Computed values

r²SCAN+rVV10 run on Ag2GeTe3(100) surface in Cmc21, #36, AgTe termination above GeTe, from the bulk band edges finished: E_vac − E_CBM = 4.60 eV
DFT-HSE06 run on Na2MnP2O7(100) surface in P-1, #2, O termination above MnO, from the bulk band edges finished: E_vac − E_CBM = 0.32 eV
DFT-r2SCAN run on MgSi2B12(100) surface in Pnma, #62, Mg termination above 2 Si, from the bulk band edges finished: E_vac − E_CBM = 3.15 eV
DFT-HSE06 run on SrCaZnSb2(100) surface in Cmc21, #36, SrCaZnSb2 termination above SrCaZnSb2, from the bulk band edges finished: E_vac − E_CBM = 3.18 eV
DFT-HSE06 run on ScRhZn4(100) surface in F-43m, #216, a half layer of Rh termination above 2 Zn, from the bulk band edges finished: E_vac − E_CBM = 3.73 eV
DFT-r2SCAN run on K3NS2O6·H2O in P-1, (01-1) surface, ending in O over 2 O, from the bulk band edges finished: E_vac − E_CBM = 0.34 eV
DFT-HSE06 run on Mn(SO4)2(010) surface in C2/m, #12, 2 O termination above MnS2O4, from the bulk band edges finished: E_vac − E_CBM = 6.58 eV
DFT-HSE06 run on YAsTe in Pnma, (001) surface, ending in Y over Te, from the bulk band edges finished: E_vac − E_CBM = 3.89 eV
DFT-HSE06 run on krieselite (Al2GeO4F2), (010) face, F termination above AlO, from the bulk band edges finished: E_vac − E_CBM = 4.43 eV
r²SCAN+rVV10 run on K2ReOCl5(100) surface in Pnma, #62, a half layer of O2Cl2 termination above Re, 2 Cl, 2 K, Cl, 2 Cl, Cl, 2 K, 2 Cl, Re and O2Cl2, from the bulk band edges finished: E_vac − E_CBM = 4.61 eV
r²SCAN+U run on In2V2O7(110) surface in Cm, #8, O termination above V, from the bulk band edges finished: E_vac − E_CBM = 4.52 eV
DFT-HSE06 run on Pt3V2S8(010) surface in Pbam, #55, S termination above Pt and S, from the bulk band edges finished: E_vac − E_CBM = 4.98 eV
DFT-HSE06 run on rock-salt PbTe(210) surface, PbTe termination above PbTe, from the bulk band edges finished: E_vac − E_CBM = 3.69 eV [lab value: PbTe (Fm-3m): electron affinity = 4.6 eV (photoemission)]
DFT-HSE06 run on ZrS2(0001) surface in R-3m, #166, S termination above Zr, S and S, from the bulk band edges finished: E_vac − E_CBM = 5.27 eV
DFT-HSE06 run on Ba2Ca(HPO4)2(H2PO4)2 in P21/c, (011) surface, ending in BaHO2 over HO, from the bulk band edges finished: E_vac − E_CBM = 0.50 eV
r²SCAN+U run on SrV4O9(100) surface in P4/n, #85, O termination above VO, from the bulk band edges finished: E_vac − E_CBM = 4.64 eV
DFT-r2SCAN run on K2SrCr2O8(01-15) surface in R-3m, #166, O termination above 2 O, from the bulk band edges finished: E_vac − E_CBM = 4.06 eV
r²SCAN+rVV10 run on Bi3InS6(130) surface in Cmc21, #36, S termination above BiS, from the bulk band edges finished: E_vac − E_CBM = 4.15 eV
DFT-r2SCAN run on PN2H(001) surface in P212121, #19, N termination above H, from the bulk band edges finished: E_vac − E_CBM = 2.25 eV
DFT-HSE06 run on α-Mn2SiO4(100) surface, Mn termination above 2 O, from the bulk band edges finished: E_vac − E_CBM = 1.58 eV
r²SCAN+rVV10 run on SiP(0001) surface in R-3m, #166, P termination above Si, from the bulk band edges finished: E_vac − E_CBM = 4.36 eV
DFT-r2SCAN run on Sr2V2O7(11-1) surface in C2/m, #12, 2 O termination above V, from the bulk band edges finished: E_vac − E_CBM = 3.63 eV
DFT-r2SCAN run on CuCrZrS4(011) surface in Imma, #74, a half layer of Cr termination above Cu, from the bulk band edges finished: E_vac − E_CBM = 4.60 eV
DFT-r2SCAN run on LiMgInMo3O12(001) surface in P-1, #2, 3 O termination above In, from the bulk band edges finished: E_vac − E_CBM = 4.32 eV
DFT-HSE06 run on Sr5Sb3F(112) surface in I4/mcm, #140, 2 Sr termination above Sr, from the bulk band edges finished: E_vac − E_CBM = 1.43 eV
DFT-r2SCAN run on Na2Cr2O7(001) surface in P-1, #2, Na termination above Na and 3 O, from the bulk band edges finished: E_vac − E_CBM = 4.15 eV
DFT-HSE06 run on Ag2AlBSe4(102) surface in I-4, #82, Se termination above Ag2AlBSe, from the bulk band edges finished: E_vac − E_CBM = 3.80 eV
DFT-HSE06 run on Cd3Tl2Sb3(20-1) surface in C2/m, #12, Tl termination above Cd, from the bulk band edges finished: E_vac − E_CBM = 3.84 eV
r²SCAN+rVV10 run on 1T-SnSe2 in P-3m1, (10-13) surface, ending in Se over Se, Sn and Se, from the bulk band edges finished: E_vac − E_CBM = 5.62 eV [lab value: SnSe2 (P-3m1): electron affinity = 5.18 eV (n-type)]
DFT-HSE06 run on SrAl2SiO3N2(001) surface in P212121, #19, O termination above SrAlO, from the bulk band edges finished: E_vac − E_CBM = 0.57 eV
r²SCAN+U run on KNa2FeO3(100) surface in Pnma, #62, a half layer of Na4O2 termination above KFeO, from the bulk band edges finished: E_vac − E_CBM = 0.15 eV
r²SCAN+rVV10 run on BiS2(101) surface in P21, #4, S termination above Bi, from the bulk band edges finished: E_vac − E_CBM = 4.28 eV